Q: What does PET-MAD-S 1.6 (machine-learned potential) give for TiRh2Li (P4/mmm) (remark: without LO-TO splitting)?
A: The highest-frequency Γ mode without LO–TO splitting is 478 1/cm.

Q: What does DFT-HSE06 give for tetragonal RuRh4Al5 (P4/m, tetragonal)?
A: The calculated Eg is 0.00 eV.

Q: What does r2SCAN+D3(BJ) give for trigonal TiSnS4 (P3m1, trigonal) (-3% equibiaxial strain in (0001)) (remark: without LO-TO splitting)?
A: The highest-frequency Γ mode without LO–TO splitting is 404 1/cm.

Task: estimate the PET-OMAD-S (machine-learned potential) result for rhombohedral CdHg2Zn2Se5 (R3m, rhombohedral).
Answer: arithmetic mean of the Voigt and Reuss shear moduli 17.80 GPa, modulus of elasticity (Hill average) 48.11 GPa, single-crystal elastic constant C11 79.51 GPa, single-crystal elastic constant C12 39.54 GPa, single-crystal elastic constant C13 38.72 GPa and single-crystal elastic constant C33 95.50 GPa

Task: estimate the DFT-r2SCAN result for tetragonal LiHg2BSe4 (I-4, tetragonal).
Answer: ΔEf -0.44 eV/atom

Task: estimate the rSCAN result for tetragonal BeCdSn2As4 (I-4, tetragonal).
Answer: calculated Eg^dir 0.430 eV

Task: estimate the DFT-r2SCAN result for trigonal Mg3Zn3S4Te2 (P3m1, trigonal).
Answer: lowest zone-center optical phonon frequency (negative if imaginary) 26.78 1/cm

Q: What does rev-vdW-DF2 give for orthorhombic InS (Pnnm)?
A: The calculated Eg is 0.73 eV.
Measurements on it find a band gap of 2.11 eV (orthorhombic, single crystal, 10 K, optical absorption).

Q: What does DFT-PBEsol give for rhombohedral CaNiF6 (R-3, rhombohedral) (remark: without LO-TO splitting)?
A: The highest-frequency Γ mode without LO–TO splitting is 628 1/cm.

Q: What does r2SCAN0 give for TaMnCoAl (F-43m) (at 4.5 GPa)?
A: The calculated Eg^dir is 2.557 eV.

Q: What does PET-OMAD-S+D3(BJ) (machine-learned potential) give for K2TeBr4I2 (I4/mmm)?
A: The cell volume per atom is 33.6 Å³ per atom.

Task: estimate the optB88-vdW result for Ta2VMo2 (R-3m).
Answer: density of states within about 0.2 eV of the Fermi energy 0.835 states/eV per atom